We ran PBE on CeNi2Al3 [P6/mmm] and found that its formation energy per atom is -0.60 eV/atom.

Measurements on MgV2O6 (C2/m) find a formation enthalpy of -526.19 kcal/mol, or -2.5353 eV/atom (298 K). We ran PBE on brannerite-type MgV2O6 [C2/m] (remark: it relaxed far from the starting structure) and found that its formation energy per atom is -2.46 eV/atom.

We ran PBEsol on spinel ZnCr2S4 [Fd-3m] and found that its formation energy per atom is -0.77 eV/atom.

In the lab, FeCr2O4 (Fd-3m) shows a formation enthalpy of -1461.5 kJ/mol, or -2.1639 eV/atom (298 K). We ran PBE on chromite (FeCr2O4) and found that its formation energy per atom is -1.70 eV/atom.

As measured, Pd3Si (Pnma) has a formation enthalpy of -253 kJ/mol (298 K). When Pd3Si [Pnma] is calculated with r2SCAN+D4, the formation energy per atom is -0.63 eV/atom.

In the lab, YCu (Pm-3m) shows a formation enthalpy of -39 kJ/mol. We ran r2SCAN0 on CsCl-type YCu and found that its formation energy per atom is -0.20 eV/atom.

In experiments on Ga2S3 (Cc), the formation enthalpy is -516.3 kJ/mol (298 K). When monoclinic Ga2S3 [Cc] is calculated with BEEF-vdW, the formation energy per atom is -0.69 eV/atom.

We ran rev-vdW-DF2 on C15 CePt2 and found that its formation energy per atom is -1.00 eV/atom.

Measurements on CoP3 (Im-3) find a formation enthalpy of -204.6 kJ/mol (298 K). When CoP3 [Im-3] is calculated with PBE, the formation energy per atom is -0.54 eV/atom.

When orthorhombic K3SbS4 is calculated with r2SCAN, corrected for spin-orbit coupling, the formation energy per atom is -1.07 eV/atom.

We ran r2SCAN, corrected for spin-orbit coupling on IrSn2 [Fm-3m] and found that its formation energy per atom is -0.28 eV/atom.

We ran B3LYP on Tl2Hg3Te4 [C2/c] (remark: it relaxed far from the starting structure) and found that its formation energy per atom is -0.25 eV/atom.

We ran BEEF-vdW on Sr2CdGe2OS6 [P-421m] and found that its formation energy per atom is -1.28 eV/atom.

We ran r2SCAN+D4 on Ca10Ge16B6O51 [Pba2] and found that its formation energy per atom is -2.47 eV/atom.

When CsPbI3 (Pnma) is measured, the formation enthalpy is -538.9 kJ/mol (solution calorimetry in DMSO). We ran rev-vdW-DF2 on δ-CsPbI3 and found that its formation energy per atom is -1.06 eV/atom.

When hexagonal perovskite Ba5Ta4O15 is calculated with PBE+D3, the formation energy per atom is -3.10 eV/atom.

Measurements on TaFe2 (P63/mmc) find a formation enthalpy of -13.8 kcal/mol (298 K). When TaFe2 [P63/mmc] is calculated with BEEF-vdW, with its ensemble's spread, the formation energy per atom is -0.16 eV/atom.

Experiment gives Li2MoO4 (R-3) a formation enthalpy of -363.36 kcal/mol, or -2.251 eV/atom (298 K). We ran HSE06 on Li2MoO4 [R-3] and found that its formation energy per atom is -2.19 eV/atom.

When olivine-type Cd2GeO4 [Pnma] is calculated with r2SCANh, the formation energy per atom is -1.57 eV/atom.

Experiment gives Mn2O3 (Pbca) a formation enthalpy of -958.1 kJ/mol (orthorhombic, 298 K). We ran PBE+D3 on α-Mn2O3 [Pbca] (remark: D3 may have made this false) and found that its formation energy per atom is -1.67 eV/atom.

In experiments on K2Se (Fm-3m), the formation enthalpy is -372.6 kJ/mol, or -1.287 eV/atom. When antifluorite K2Se is calculated with AM05, the formation energy per atom is -1.07 eV/atom.

Measurements on HfRu (Pm-3m) find a formation enthalpy of -184 kJ/mol (by calorimetry). When CsCl-type HfRu is calculated with PET-OMat (a learned potential that was trained on PBE), at its own relaxed structure and not DFT's, the formation energy per atom is -0.79 eV/atom.

Measurements on AgCl (Fm-3m) find a formation enthalpy of -127.1 kJ/mol (298 K). We ran r2SCAN0 on rock-salt AgCl and found that its formation energy per atom is -0.76 eV/atom.

When Li2ZnGe [F-43m] is calculated with PBE, the formation energy per atom is -0.33 eV/atom.

We ran optB88-vdW on Fe2VSn [Fm-3m] and found that its formation energy per atom is -0.02 eV/atom.

Measurements on NbF5 (C2/m) find a formation enthalpy of -1814 kJ/mol (MoF5 type). When NbF5 [C2/m] is calculated with r2SCANh, the formation energy per atom is -3.37 eV/atom.

We ran r2SCAN on TlAsS2 [P21/c] and found that its formation energy per atom is -0.33 eV/atom.

Measurements on AuSe (C2/m) find a formation enthalpy of -7.95 kJ/mol (powder, 298.15 K, Knudsen effusion vapour pressure). When AuSe [C2/m] is calculated with optB88-vdW, the formation energy per atom is -0.08 eV/atom.

We ran PBE+D3 on HfRh3 [Pm-3m] and found that its formation energy per atom is -0.74 eV/atom.

In the lab, AgGaS2 (I-42d) shows a formation enthalpy of -302.8 kJ/mol (298 K, EMF). We ran PBEsol on tetragonal AgGaS2 and found that its formation energy per atom is -0.52 eV/atom.

As measured, Tl6SI4 (P4/mnc) has a formation enthalpy of -595.1 kJ/mol, or -0.5607 eV/atom (298 K, EMF). When Tl6SI4 [P4/mnc] is calculated with r2SCAN+rVV10, corrected for spin-orbit coupling, the formation energy per atom is -0.57 eV/atom.

When Cd4As2I3 [Pa-3] is calculated with r2SCAN, the formation energy per atom is -0.47 eV/atom.